Computed values

BaTe2O6 in Cmcm
functional: r2SCAN meta-GGA
highest phonon frequency: 801 cm-1
highest longitudinal phonon frequency at gamma: 801 cm-1
mean phonon frequency: 341 cm-1
Debye temperature of the mean phonon frequency: 654 K
widest phonon gap: 15 cm-1
zero point energy: 63.4 meV/atom

Nb3Ba4O10 in I4/mmm
functional: r2SCAN meta-GGA
remark: may be too low, without LO-TO splitting
highest phonon frequency: 659 cm-1

AgCO3 in C2/c
functional: r2SCAN meta-GGA
highest phonon frequency: 1461 cm-1
mean phonon frequency: 512 cm-1
Debye temperature of the mean phonon frequency: 982 K
widest phonon gap: 289 cm-1
zero point energy: 95.2 meV/atom
isochoric specific heat at 298 K: 0.483 J/(g K)

Mg2Mn3ScS8 in C2/m
functional: r2SCAN meta-GGA
remark: has imaginary modes; may be too low, without LO-TO splitting
highest phonon frequency: 382 cm-1

AgTbBaTe3 in Cmcm
functional: r2SCAN+rVV10
highest phonon frequency: 157 cm-1
highest longitudinal phonon frequency at gamma: 157 cm-1
mean phonon frequency: 92 cm-1
Debye temperature of the mean phonon frequency: 176 K
widest phonon gap: 0 cm-1
zero point energy: 17.0 meV/atom

CdBiO2Cl in P2_1/m
functional: r2SCAN+rVV10
highest phonon frequency: 592 cm-1
highest longitudinal phonon frequency at gamma: 580 cm-1
mean phonon frequency: 236 cm-1
Debye temperature of the mean phonon frequency: 453 K
widest phonon gap: 32 cm-1
zero point energy: 43.9 meV/atom

KH5P2O8 in P2_1/c
functional: r2SCAN meta-GGA
highest phonon frequency: 3187 cm-1
highest longitudinal phonon frequency at gamma: 3187 cm-1
mean phonon frequency: 815 cm-1
Debye temperature of the mean phonon frequency: 1564 K
widest phonon gap: 672 cm-1
zero point energy: 151.6 meV/atom

C3H4CuN3S in P2_1/c
functional: r2SCAN+rVV10
highest phonon frequency: 3259 cm-1
mean phonon frequency: 986 cm-1
Debye temperature of the mean phonon frequency: 1891 K
widest phonon gap: 1480 cm-1
zero point energy: 183.3 meV/atom
isochoric specific heat at 298 K: 0.755 J/(g K)

BaAl2S4 (barium aluminum sulfide) in Cccm
functional: r2SCAN+rVV10
highest phonon frequency: 524 cm-1
mean phonon frequency: 248 cm-1
Debye temperature of the mean phonon frequency: 477 K
widest phonon gap: 21 cm-1
zero point energy: 46.2 meV/atom
isochoric specific heat at 298 K: 0.472 J/(g K)

Na2CuN4O12 in P2_1/c
functional: r2SCAN meta-GGA
highest phonon frequency: 1559 cm-1
highest longitudinal phonon frequency at gamma: 1558 cm-1
mean phonon frequency: 528 cm-1
Debye temperature of the mean phonon frequency: 1013 K
widest phonon gap: 341 cm-1
zero point energy: 98.2 meV/atom

Cr4AlS8 in F-43m
functional: r2SCAN meta-GGA
highest phonon frequency: 441 cm-1
mean phonon frequency: 243 cm-1
Debye temperature of the mean phonon frequency: 467 K
widest phonon gap: 32 cm-1
zero point energy: 45.3 meV/atom
isochoric specific heat at 298 K: 0.580 J/(g K)

AgFe3(SO4)2(OH)6 in R-3m
functional: r2SCAN+U
highest phonon frequency: 3599 cm-1
highest longitudinal phonon frequency at gamma: 3593 cm-1
mean phonon frequency: 722 cm-1
Debye temperature of the mean phonon frequency: 1385 K
widest phonon gap: 2304 cm-1
zero point energy: 134.3 meV/atom

ZrAg2TeO6 in R-3
functional: r2SCAN meta-GGA
highest phonon frequency: 820 cm-1
mean phonon frequency: 313 cm-1
Debye temperature of the mean phonon frequency: 600 K
widest phonon gap: 96 cm-1
zero point energy: 58.2 meV/atom
isochoric specific heat at 298 K: 0.377 J/(g K)

ZrBiO4 in P-1
functional: r2SCAN meta-GGA
highest phonon frequency: 734 cm-1
highest longitudinal phonon frequency at gamma: 734 cm-1
mean phonon frequency: 322 cm-1
Debye temperature of the mean phonon frequency: 618 K
widest phonon gap: 14 cm-1
zero point energy: 59.9 meV/atom

NaCl-type terbium monosulfide
functional: r2SCAN meta-GGA
highest phonon frequency: 301 cm-1
mean phonon frequency: 183 cm-1
Debye temperature of the mean phonon frequency: 352 K
widest phonon gap: 167 cm-1
zero point energy: 34.1 meV/atom
isochoric specific heat at 298 K: 0.241 J/(g K)

AlLaCaO4 in I4mm
functional: r2SCAN meta-GGA
highest phonon frequency: 795 cm-1
highest longitudinal phonon frequency at gamma: 778 cm-1
mean phonon frequency: 344 cm-1
Debye temperature of the mean phonon frequency: 660 K
widest phonon gap: 0 cm-1
zero point energy: 64.0 meV/atom

MoZnN2 in P6_3mc
functional: r2SCAN meta-GGA
remark: may be too low, without LO-TO splitting
highest phonon frequency: 870 cm-1

WYN3 in P2_1/m
functional: r2SCAN meta-GGA
highest phonon frequency: 964 cm-1
highest longitudinal phonon frequency at gamma: 964 cm-1
mean phonon frequency: 393 cm-1
Debye temperature of the mean phonon frequency: 754 K
widest phonon gap: 0 cm-1
zero point energy: 73.1 meV/atom

LiGe2N3 in Cmc2_1
functional: r2SCAN meta-GGA
highest phonon frequency: 957 cm-1
highest longitudinal phonon frequency at gamma: 957 cm-1
mean phonon frequency: 458 cm-1
Debye temperature of the mean phonon frequency: 879 K
widest phonon gap: 94 cm-1
zero point energy: 85.2 meV/atom

HfSe3 (hafnium triselenide) in P2_1/m
functional: r2SCAN+rVV10
highest phonon frequency: 310 cm-1
highest longitudinal phonon frequency at gamma: 293 cm-1
mean phonon frequency: 145 cm-1
Debye temperature of the mean phonon frequency: 278 K
widest phonon gap: 57 cm-1
zero point energy: 27.0 meV/atom

Gd2SiO4Te in Pbcm
functional: r2SCAN meta-GGA
highest phonon frequency: 970 cm-1
highest longitudinal phonon frequency at gamma: 955 cm-1
mean phonon frequency: 348 cm-1
Debye temperature of the mean phonon frequency: 667 K
widest phonon gap: 236 cm-1
zero point energy: 64.7 meV/atom

ilmenite-type potassium metaantimonate
functional: r2SCAN meta-GGA
highest phonon frequency: 671 cm-1
highest longitudinal phonon frequency at gamma: 671 cm-1
mean phonon frequency: 348 cm-1
Debye temperature of the mean phonon frequency: 667 K
widest phonon gap: 89 cm-1
zero point energy: 64.6 meV/atom

AlFeGd3S7 in P6_3
functional: r2SCAN meta-GGA
highest phonon frequency: 492 cm-1
highest longitudinal phonon frequency at gamma: 491 cm-1
mean phonon frequency: 203 cm-1
Debye temperature of the mean phonon frequency: 390 K
widest phonon gap: 69 cm-1
zero point energy: 37.8 meV/atom

ordered W0.25Mo0.75 in P2/m
functional: r2SCAN meta-GGA
highest phonon frequency: 271 cm-1
mean phonon frequency: 188 cm-1
Debye temperature of the mean phonon frequency: 361 K
widest phonon gap: 0 cm-1
zero point energy: 35.0 meV/atom
isochoric specific heat at 298 K: 0.197 J/(g K)

CdLi2SiO4 in Pnma
functional: r2SCAN meta-GGA
highest phonon frequency: 997 cm-1
highest longitudinal phonon frequency at gamma: 997 cm-1
mean phonon frequency: 436 cm-1
Debye temperature of the mean phonon frequency: 837 K
widest phonon gap: 188 cm-1
zero point energy: 81.1 meV/atom

GeV4S8 in F-43m
functional: r2SCAN meta-GGA
remark: may be too low, without LO-TO splitting
highest phonon frequency: 434 cm-1

Ca2AgO3 in C2/m
functional: r2SCAN meta-GGA
remark: has imaginary modes; may be too low, without LO-TO splitting
highest phonon frequency: 522 cm-1

wurtzite ZnTe in P63mc
functional: r2SCAN+rVV10
highest phonon frequency: 209 cm-1
highest longitudinal phonon frequency at gamma: 209 cm-1
mean phonon frequency: 129 cm-1
Debye temperature of the mean phonon frequency: 247 K
widest phonon gap: 23 cm-1
zero point energy: 23.9 meV/atom
observed: ZnTe (F-43m): Debye temperature 223 K; ZnTe (phase not stated): zone-centre LO phonon 210 cm⁻¹ (20 K, fluorescence and absorption)

C15 Fe2Zr in Fd-3m
functional: r2SCAN meta-GGA
highest phonon frequency: 329 cm-1
mean phonon frequency: 195 cm-1
Debye temperature of the mean phonon frequency: 374 K
widest phonon gap: 0 cm-1
zero point energy: 36.3 meV/atom
isochoric specific heat at 298 K: 0.341 J/(g K)
observed: Debye temperature 432 K (polycrystal, from elastic constants, from sound velocities)

TaSr3NaO6 in R-3c
functional: r2SCAN meta-GGA
highest phonon frequency: 729 cm-1
mean phonon frequency: 285 cm-1
Debye temperature of the mean phonon frequency: 547 K
widest phonon gap: 78 cm-1
zero point energy: 53.0 meV/atom
isochoric specific heat at 298 K: 0.406 J/(g K)

2H-copper(I) chromite
functional: r2SCAN+U
highest phonon frequency: 753 cm-1
mean phonon frequency: 377 cm-1
Debye temperature of the mean phonon frequency: 724 K
widest phonon gap: 11 cm-1
zero point energy: 70.2 meV/atom
isochoric specific heat at 298 K: 0.501 J/(g K)

NiSiF6 (nickel(II) hexafluorosilicate) in R-3
functional: r2SCAN+U
highest phonon frequency: 854 cm-1
highest longitudinal phonon frequency at gamma: 851 cm-1
mean phonon frequency: 380 cm-1
Debye temperature of the mean phonon frequency: 730 K
widest phonon gap: 97 cm-1
zero point energy: 70.7 meV/atom